Computed values

Calculations on cubic HgTe (F-43m, cubic) (pressure: 4 GPa) with GGA-PBEsol (remark: without LO-TO splitting) yield a highest zone-center phonon frequency of 130 cm-1. Experimentally, HgTe (zinc blende, F-43m) has a highest zone-centre phonon of 116 cm⁻¹ (film, 1.5 K, resonant Raman scattering).